Calculated properties

CsLiTa2O6 (Fm-3m) | DFT-PBEsol (remark: without LO-TO splitting) | highest zone-center phonon: 876 cm-1
orthorhombic NbTaO5 (No. 26), under uniaxial strain of +1.5% in the [010] direction | AM05 (remark: doubtful) | hole mass (harmonic mean over directions): 5.138 m_e
monoclinic ZrHf7C8 (No. 12), pressurized to 5 GPa | DFT-PBE | longest distance from Zr to its first shell of neighbours: 2.325 Å | change in volume: -1.998 %
2H-copper scandium oxide, -3% biaxial strain in (0001), no Poisson relaxation | GLLB-SC (remark: doubtful) | hole mass (harmonic mean over directions): 5.338 m_e
tetragonal SnZrTe (No. 129) | DFT-PBE (remark: without LO-TO splitting) | highest zone-center phonon: 205 cm-1
monoclinic Mg2GeSiN4 (No. 7), under uniaxial strain of +2% in the [100] direction | rSCAN | hole mass (harmonic mean over directions): 1.624 m_e
monoclinic Au3AgS2 (No. 12) | DFT-r2SCAN | calculated smallest direct gap: 0.714 eV
trigonal ZnCdSSe (No. 156), under biaxial strain of -0.75% in the (0001) plane | DFT-PBEsol | electron effective mass: 0.10 m_e
10H-silicon carbide (No. 156), under uniaxial strain of +1% in the [0001] direction | HSE06@PBE | calculated band gap: 2.91 eV [measured: unstrained SiC (4H, P63mc): band gap 3.23 eV (indirect)]
tetragonal AuNaCs2Cl6 (No. 139), under biaxial strain of +2.4% in the (110) plane | HSE06@PBE | calculated smallest direct gap: 2.332 eV
spinel CdY2Se4 (Fd-3m) | CHGNet 0.3.0 (machine-learned potential) | volume: 29.5 Å³/atom
rhombohedral NbTa2HfC4 (No. 160) | DFT (LDA) | density of states within about 0.2 eV of the Fermi level: 0.287 states/eV per atom
orthorhombic CoZnCsF6 (No. 74) | PBE+U | magnetic moment: 0.00 μB/atom
PbGeSe3 (R3m), on the lattice of PbSiSe3 | DFT-PBE | density of states within about 0.2 eV of the Fermi level: 0.304 states/eV per atom
TaMoS4, sheet | WC | work function: 6.05 eV
orthorhombic HfWSiPd (No. 47) | DFT-r2SCAN | volume: 15.8 Å³/atom
LaGdH6 (R-3m) | PET-OMat-S (machine-learned potential) | formation energy: -0.59 eV/atom
L12 scandium trialuminide | DFT-PBE | density: 3.019 g/cm³ | mean distance to the nearest neighbour: 2.904 Å | lattice constant a: 4.107 Å | mean distance from the Al site to its 12 nearest neighbours: 2.904 Å [measured: density 3.032 g/cm³ (X-ray density), a = 4.103 Å (L12 ordered cubic, 300 K)]
AlBiO3 (R-3), +2.4% biaxial strain in the (0001) plane, other dimensions held | PBE+D3(BJ) | energy relative to the unstrained cell: 12.93 meV/atom | mean in-plane stress, positive in tension: 5.964 GPa
elpasolite ScNaCs2Br6 (No. 225) | DFT-HSE06 | calculated smallest direct gap: 4.624 eV
rhombohedral GaInNSb (No. 160) | DFT-PBEsol (remark: without LO-TO splitting) | highest zone-center phonon: 544 cm-1
LiHNb2O6 (R3) | SevenNet-0 (machine-learned potential) | volume: 10.1 Å³/atom
tetragonal NiKNaF4 (No. 107) | LAK | largest spin moment on one atom: 1.789 μB
monoclinic Pb4SSeTe2 (No. 6) | r2SCAN+rVV10 (remark: doubtful: it includes the strain energy of another functional's geometry) | formation energy: -0.54 eV/atom
tetragonal GeSi2N4 (No. 122) | PET-MAD-S 1.6 (machine-learned potential) | volume: 10.1 Å³/atom
tetragonal Cu3Ag3N2 (No. 115) | DFT-PBE | lowest optical phonon at the zone centre (negative if imaginary): 13.09 cm⁻¹
Cu2CdPbO4 (P4mm) | LDA+U (remark: doubtful) | largest spin moment on one atom: 0.004 μB
orthorhombic Sn3TiO8 (No. 71) | DFT-HSE06 | calculated smallest direct gap: 3.426 eV
orthorhombic SnCu5Gd (No. 62) | PBE+U | volume: 15.9 Å³/atom
monoclinic Nb2SnNiO8 (No. 12), under biaxial strain of +0.5% in the (001) plane | DFT-PBE | magnetic moment: 0.17 μB/atom
A15 V3Pt (Pm-3n), +3% uniaxial strain along [001] | MEAM (force field) | energy relative to the unstrained cell: 7.641 meV/atom | uniaxial stress, positive in tension: 5.718 GPa
monoclinic Ga4CdZnSe8 (No. 5) | DFT-r2SCAN | formation energy: -0.75 eV/atom